Calculated properties

1. ordered Ba0.5Sr0.5Al4 [Cmmm, orthorhombic]: MACE-MPA-0 (machine-learned potential) lowest optical phonon at the zone centre (negative if imaginary) 69.59 cm⁻¹
2. GaAlO3 [Cm, monoclinic], +3% [100] uniaxial strain: SevenNet-l3i5 (machine-learned potential) volume 10 Å³ per atom
3. LaYGa2O6 [P4/mmm, tetragonal]: LDA theoretical band gap 2.9 eV
4. rock salt hafnium(IV) carbide, +1% [001] uniaxial strain: TPSS volume 13 Å³ per atom
5. Na2GeO2 [P2_12_12_1, orthorhombic], lattice parameters set to Na2SnO2 values: PBEsol elastic Debye temperature 317.2 K
6. AgCo2 [P-3m1, trigonal]: r2SCAN lowest optical phonon at the zone centre (negative if imaginary) 61.99 cm⁻¹
7. Ga2AlN3 [I-4m2, tetragonal]: r2SCAN theoretical smallest direct gap 2.710 eV [observed: Ga2AlN3 (alloy, P63mc): band gap = 4.09 eV (film, photoluminescence peak)]
8. PbPS3 [P2_1/c, monoclinic]: PBEsol mean electron mass 0.55 electron masses